Computed values

| Compound | Symmetry | Case | Theory | Remark | Result | lab value |
|---|---|---|---|---|---|---|
| CO2 | P4_2/mnm | under 4 GPa | HSE06+D3 | without LO-TO splitting | ω_max(Γ) 2442 cm⁻¹ | CO2 (alpha-CO2 (cubic), Pa-3): highest zone-centre phonon = 2344 cm⁻¹ (film, 65 K, infrared transmission spectroscopy) |
| CdHg2Zn2S5 | Imm2 | - | PBEsol | without LO-TO splitting | ω_max(Γ) 303 cm⁻¹ | - |
| SrHOI | P63mc | at 6 GPa | r2SCAN | - | volume strain ε_V -12.43 % | - |
| RuPdGa2 | Fm-3m | - | r2SCAN | - | mean atomic volume 13.9 Å^3/atom | - |
| CdInPS | R3m | - | r2SCAN | - | B_0 65 GPa | - |
| Hf2TiSe6 | R-3 | -1.5% biaxial strain in the (0001) plane | r2SCAN+D3(BJ) | - | unit cell dimension a 6.291 Å; c 18.56 Å; density 6.880 g cm⁻³; mean nearest-neighbor separation 2.584 Å; minimum distance from Ti to its nearest neighbors 2.567 Å; d_max from Ti to its first coordination shell 2.567 Å | - |
| In2ZrBr6 | P-3m1 | - | r2SCAN+rVV10 | - | m_e* 0.82 m_0 | - |
| Al2AsSb | P-4m2 | -1.5% uniaxial strain along [110], other dimensions held | WC | - | computed minimum direct band gap 0.584 eV | - |
| spinel CdAl2O4 | Fd-3m | - | mBEEF | - | enthalpy of formation -2.69 eV per atom | formation enthalpy = -1917 kJ/mol, or -2.838 eV/atom (298 K, Kubaschewski's thermochemical tables) |
| ordered In0.5Ga0.25Al0.25Sb | Cm | - | GW (G0W0 from HSE06) | - | computed minimum direct band gap 0.774 eV | - |
| tetragonal Mn3Ga | - | under uniaxial strain of +2% in the [001] direction | PBEsol | without LO-TO splitting | ω_max(Γ) 271 cm⁻¹ | - |
| SrCa3Se8 | P2 | - | HSE06 | - | ΔH_mix relative to SrSe2 (C2/c) and CaSe2 (C2/c) 3.830 meV atom⁻¹ | - |
| ordered Rb0.5K0.5CuSe | P-3m1 | - | r2SCAN | - | m_e* 0.12 m_0 | - |
| TaMoSi2P2 | P4mm | - | r2SCAN | - | average DOS within approximately ±0.2 eV of the Fermi level 0.305 states/eV per atom; direction-averaged ω_p 3.306 eV; bare in-plane plasma frequency ω_p,ab 3.555 eV; Drude ħω_p (c-axis component) 2.741 eV; direction-averaged ρλ 21.39 10⁻¹⁶ Ω m²; ρλ figure of merit for basal-plane transport 18.55 10⁻¹⁶ Ω m² | - |
| ordered GaP0.4As0.4Sb0.2 | I-4m2 | - | HSE06 | - | computed minimum direct band gap 1.328 eV | - |
| CdAlGaSe3Te | P1 | under biaxial strain of +1.5% in the (100) plane | PBEsol | without LO-TO splitting | ω_max(Γ) 352 cm⁻¹ | - |
| RbHS | I4/m | - | r2SCAN+D3(BJ) | - | static dielectric constant ε_0 7.1 | - |
| NbW2CN2 | Cm | - | BEEF-vdW | - | enthalpy of formation -0.47 eV per atom | - |
| Ca3GeO5 | P-43m | - | DD-RSH-CAM | - | computed minimum direct band gap 5.721 eV | - |
| Zr4Ge2CN | P-3m1 | - | PET-OMat-S (machine-learned potential) | - | B_0 146 GPa | - |
| Pd3AgCu2 | P-3m1 | - | EAM (force field) | - | mean atomic volume 14.3 Å^3/atom | - |
| Nb3Mo2 | Fmmm | - | LDA | - | computed energy gap 0.00 eV | - |
| MgAl2Te4 | P-42m | - | PET-OMat-S (machine-learned potential) | - | G_Hill 15.76 GPa; polycrystalline Young's modulus (Hill) 40.20 GPa; C11 45.32 GPa; C12 29.63 GPa; C13 19.63 GPa; C33 42.42 GPa | - |
| SrMgAuAg | R3m | - | r2SCAN | - | enthalpy of formation -0.49 eV per atom | - |